DFT results

compound & space group & case & theory & V/N [A^3/atom] & experimental value \\
\hline
ClFSn & P4/nmm & - & HSE06 & 20.0 & ClFSn (Pnma): volume = 22.59 Å³/atom (diffraction) \\
AgSb$_3$ & P4/mmm & - & PBEsol & 24.1 & - \\
CsInO$_2$ & R$\bar{3}$m & - & LDA & 16.5 & - \\
D019 Fe$_3$Sn & P6$_3$/mmc & -1% strain applied along the [1$\bar{1}$00] axis & PET-OMat-S (machine-learned potential) & 13.8 & unstrained Fe3Sn (P63/mmc): volume = 13.98 Å³/atom (diffraction) \\
BCr & Cmcm & - & r²SCAN & 8.2 & volume = 8.50 Å³/atom (diffraction) \\
PbTe & P6$_3$/mmc & - & PET-OMat-S (machine-learned potential) & 43.8 & PbTe (Fm-3m): volume = 29.18 Å³/atom (diffraction) \\
I$_2$Sr$_2$Te & R$\bar{3}$m & - & rVV10 & 42.0 & - \\
AlAsInP & P3m1 & - & LDA & 23.6 & - \\
IrRuW$_2$ & P4/mmm & - & r²SCAN & 14.8 & - \\
CdPRb & P$\bar{6}$m2 & - & rSCAN & 30.2 & - \\
CaGeIr$_2$Ti & I$\bar{4}$m2 & - & revTPSS & 18.3 & - \\
PtS$_4$Sn & P2/m & - & r²SCAN & 20.2 & - \\